formula & space group & system & lab value & theory & result \\
\hline
GaAlPAs & Pmm2 & Zn substituting for Al, 12.5% Zn & - & r2SCAN & unit-cell parameter a 3.928 angstrom; b lattice parameter 3.933 angstrom; unit cell dimension c 5.566 angstrom; average of the 4 shortest interatomic distances from the doping site 2.398 angstrom; atomic volume change ΔΩ/Ω$_{0}$ -0.238 % \\
beta-BiI & - & Sn on the Bi site (3-fold site), site fraction 1/12 & - & r2SCAN+D3(BJ) & unit-cell parameter a 14.76 angstrom; b lattice parameter 4.392 angstrom; unit cell dimension c 10.74 angstrom; average of the 3 shortest interatomic distances from the doping site 2.971 angstrom; atomic volume change ΔΩ/Ω$_{0}$ -0.593 % \\
Se & P3$_{1}$21 & Br on a lattice site, 3.7% Br-doped & - & PBE+D3(BJ) & unit-cell parameter a 4.027 angstrom; unit cell dimension c 5.205 angstrom; average of the 2 shortest interatomic distances from the doping site 2.706 angstrom; atomic volume change ΔΩ/Ω$_{0}$ 0.726 % \\
TiNb2Mo5 & Cm & Ta substituting for Mo (next to 8 Mo, 5 Nb and 1 Ti), under -2.4% of biaxial strain in the (001) plane (on the ordered crystal's own axes), 5% Ta & - & PBE & unit-cell parameter a 9.360 angstrom; b lattice parameter 4.409 angstrom; unit cell dimension c 6.513 angstrom; average of the 14 shortest interatomic distances from the doping site 2.943 angstrom; atomic volume change ΔΩ/Ω$_{0}$ 0.370 % \\
C1 Ge3 Si4 & Amm2 & S on the C site, site fraction 1/4 & - & PBEsol & unit-cell parameter a 3.793 angstrom; b lattice parameter 7.511 angstrom; unit cell dimension c 10.70 angstrom; average of the 4 shortest interatomic distances from the doping site 2.670 angstrom; atomic volume change ΔΩ/Ω$_{0}$ 3.352 % \\
ordered Hf$_{0.5}$Zr$_{0.5}$O$_{2}$ & P2$_{1}$/m & - & - & PBEsol & unit-cell parameter a 6.268 angstrom; b lattice parameter 3.571 angstrom; unit cell dimension c 6.269 angstrom; ρ$_{calc}$ 8.440 g/cm^3; nearest-neighbor distance averaged over all atoms 2.065 angstrom; angle β between the conventional lattice vectors a and c 110.6 ° \\
S1 Se1 Sn1 & P3m1 & - & - & r2SCAN+rVV10 & unit-cell parameter a 3.747 angstrom; unit cell dimension c 12.21 angstrom \\
Mo1 S2 Te2 W1 & Pm & - & - & PBE+D3(BJ) & unit-cell parameter a 6.245 angstrom; b lattice parameter 3.188 angstrom; unit cell dimension c 12.97 angstrom; ρ$_{calc}$ 7.823 g/cm^3; nearest-neighbor distance averaged over all atoms 2.525 angstrom; angle β between the conventional lattice vectors a and c 100.1 ° \\
Al1 Co2 Fe3 & P4/mmm & - & - & PBEsol & unit-cell parameter a 2.782 angstrom; unit cell dimension c 8.696 angstrom \\
O5 Sc1 Si1 Y1 & C2 & F on the O site (site 3 of 10), site fraction 1/20 & - & r2SCAN & unit-cell parameter a 14.19 angstrom; b lattice parameter 6.592 angstrom; unit cell dimension c 10.25 angstrom; average nearest-neighbor distance at the doped site 1.676 angstrom; atomic volume change ΔΩ/Ω$_{0}$ 1.560 % \\
InGaO3 & R-3 & Zn substituting for Ga, 1 in 8 & - & PBE & unit-cell parameter a 5.318 angstrom; unit cell dimension c 14.31 angstrom; average of the 6 shortest interatomic distances from the doping site 2.110 angstrom; atomic volume change ΔΩ/Ω$_{0}$ 0.516 % \\
SnGe2Si3N8 & Pm & Al substituting for Ge (site 1 of 2), 1 in 4 & - & PBEsol & unit-cell parameter a 7.904 angstrom; b lattice parameter 3.037 angstrom; unit cell dimension c 8.017 angstrom; average of the 4 shortest interatomic distances from the doping site 1.866 angstrom; atomic volume change ΔΩ/Ω$_{0}$ 0.436 % \\
B4 C4 Hg1 Mg1 & P2/m & - & - & PBE & unit-cell parameter a 4.629 angstrom; b lattice parameter 2.743 angstrom; unit cell dimension c 10.04 angstrom \\
VRu2Fe & Fm-3m & Ta substituting for V, 12.5% Ta & - & PBEsol & unit-cell parameter a 5.935 angstrom; average of the 8 shortest interatomic distances from the doping site 2.615 angstrom; atomic volume change ΔΩ/Ω$_{0}$ 1.368 % \\
C1 N2 Nb2 Ti1 & P$\bar{3}$m1 & - & - & PBE & unit-cell parameter a 3.102 angstrom; unit cell dimension c 7.618 angstrom \\
NiO & R-3m & Au substituting for Ni, under -3% of biaxial strain in the (0001) plane, 1 in 14 & - & PBE & unit-cell parameter a 2.881 angstrom; unit cell dimension c 7.695 angstrom; average of the 6 shortest interatomic distances from the doping site 2.323 angstrom; atomic volume change ΔΩ/Ω$_{0}$ 2.807 % \\
Ge2 N4 Sn1 & P2$_{1}$/m & - & - & PBEsol & unit-cell parameter a 8.269 angstrom; b lattice parameter 3.190 angstrom; unit cell dimension c 8.338 angstrom; ρ$_{calc}$ 5.526 g/cm^3; nearest-neighbor distance averaged over all atoms 1.866 angstrom; angle β between the conventional lattice vectors a and c 119.0 ° \\
ordered Hf$_{0.75}$Ti$_{0.25}$N & Cm & - & - & PBE & unit-cell parameter a 6.221 angstrom; b lattice parameter 10.77 angstrom; unit cell dimension c 3.114 angstrom; ρ$_{calc}$ 11.76 g/cm^3; nearest-neighbor distance averaged over all atoms 2.225 angstrom; mean nearest-neighbour (NN) distance of titanium for a coordination number of 6 2.219 angstrom \\
Mo$_{6}$InSe$_{8}$ Chevrel phase & - & B on the Se site (3-fold site), site fraction 1/16 & - & PBEsol & unit-cell parameter a 9.479 angstrom; unit cell dimension c 11.65 angstrom; average of the 3 shortest interatomic distances from the doping site 2.104 angstrom; atomic volume change ΔΩ/Ω$_{0}$ -0.875 % \\
ordered Ga$_{1.5}$Al$_{0.5}$O$_{3}$ & Cm & - & - & PBEsol & unit-cell parameter a 12.15 angstrom; b lattice parameter 3.005 angstrom; unit cell dimension c 5.773 angstrom \\
half-Heusler GdPtBi & - & - & a = 6.684 Å (single crystal, powder X-ray diffraction) & PBE & unit-cell parameter a 6.792 angstrom; ρ$_{calc}$ 11.90 g/cm^3; nearest-neighbor distance averaged over all atoms 2.941 angstrom; mean nearest-neighbour (NN) distance of gadolinium for a coordination number of 4 2.941 angstrom \\
ordered In$_{0.5}$Ga$_{0.5}$Bi & R3m & - & - & LDA & unit-cell parameter a 4.564 angstrom; unit cell dimension c 22.46 angstrom \\
O1 Ti1 & P$\bar{6}$2m & - & a = 4.994, c = 2.877 Å (single crystal, X-ray diffraction); O1 Ti1 (NaCl structure, Fm-3m): density = 4.93 g/cm³ (about 16% of lattice sites vacant) & LDA & unit-cell parameter a 4.924 angstrom; unit cell dimension c 2.810 angstrom; ρ$_{calc}$ 5.393 g/cm^3; nearest-neighbor distance averaged over all atoms 1.985 angstrom; shortest interatomic distance 1.945 angstrom \\
MnP-type NiSi & Pnma & - & a = 5.173, b = 3.338, c = 5.605 Å (diffraction, on the paper's own axes), density = 5.92 g/cm³ (orthorhombic, theoretical density) & PBE & unit-cell parameter a 5.190 angstrom; b lattice parameter 3.350 angstrom; unit cell dimension c 5.623 angstrom; ρ$_{calc}$ 5.896 g/cm^3; nearest-neighbor distance averaged over all atoms 2.288 angstrom; shortest interatomic distance 2.288 angstrom \\
Ag1 Al1 S1 Se1 & R3m & As on the Se site, (0001) biaxial strain ε$_{∥}$ = +3% (ordered-cell indexing), 1 of 7 sublattice sites & - & PBE & unit-cell parameter a 4.208 angstrom; unit cell dimension c 19.60 angstrom; average of the 4 shortest interatomic distances from the doping site 2.555 angstrom; atomic volume change ΔΩ/Ω$_{0}$ 0.168 % \\
Gd1 O3 Sc1 & P$\bar{3}$m1 & - & Gd1 O3 Sc1 (perovskite, Pnma): density = 6.638 g/cm³ (from unit-cell volume) & PBE & unit-cell parameter a 3.587 angstrom; unit cell dimension c 23.03 angstrom; ρ$_{calc}$ 6.477 g/cm^3; nearest-neighbor distance averaged over all atoms 2.225 angstrom; mean nearest-neighbour (NN) distance of gadolinium for a coordination number of 7 2.390 angstrom \\
ordered W$_{0.5}$Mo$_{0.5}$O$_{3}$ & Cmcm & - & - & PBEsol & unit-cell parameter a 7.536 angstrom; b lattice parameter 7.896 angstrom; unit cell dimension c 7.498 angstrom \\
Cu1 Na1 Se1 & P4/nmm & Cd on the Cu site, site fraction 1/8 & - & PBEsol & unit-cell parameter a 4.066 angstrom; unit cell dimension c 6.999 angstrom; average of the 4 shortest interatomic distances from the doping site 2.684 angstrom; atomic volume change ΔΩ/Ω$_{0}$ 4.848 % \\
ordered Ta$_{0.2}$Nb$_{0.8}$N & Amm2 & Cl on the N site (site 5 of 5), 20% Cl-doped & - & PBEsol & unit-cell parameter a 2.864 angstrom; b lattice parameter 2.929 angstrom; unit cell dimension c 28.38 angstrom; average of the 6 shortest interatomic distances from the doping site 2.740 angstrom; atomic volume change ΔΩ/Ω$_{0}$ 11.82 % \\
Al1 Ru2 Ta1 & P4/mmm & - & - & PBEsol & unit-cell parameter a 3.085 angstrom; unit cell dimension c 6.037 angstrom \\
K1 La1 O6 Ti2 & Amm2 & N on the O site (site 3 of 3), site fraction 1/18 & - & PBE & unit-cell parameter a 7.913 angstrom; b lattice parameter 5.596 angstrom; unit cell dimension c 5.605 angstrom; average of the 2 shortest interatomic distances from the doping site 1.970 angstrom; atomic volume change ΔΩ/Ω$_{0}$ 0.834 % \\
Si3 Ta5 & Fmmm & - & - & PBE & unit-cell parameter a 9.273 angstrom; b lattice parameter 9.273 angstrom; unit cell dimension c 11.94 angstrom \\